{"compound": "ordered Cd₀.₇₅Hg₀.₂₅S", "space_group": "P3m1, no. 156", "method": "DFT-r2SCAN", "remark": "without LO-TO splitting", "top zone-centre optical mode [cm^-1]": 293}
{"compound": "L12-ordered Ni₃Co", "method": "PBEsol+SOC", "D(E) averaged from about 0.4 eV below to about 0.4 eV above EF [states/eV per atom]": 1.414, "largest atomic spin magnetic moment [μB]": 1.692, "maximum on-site orbital magnetic moment (absolute value) [μB]": 0.100, "observed": "Ni3Co (alloy, Fm-3m): ordered moment = 1.9 μB (for Co, neutron diffuse scattering)"}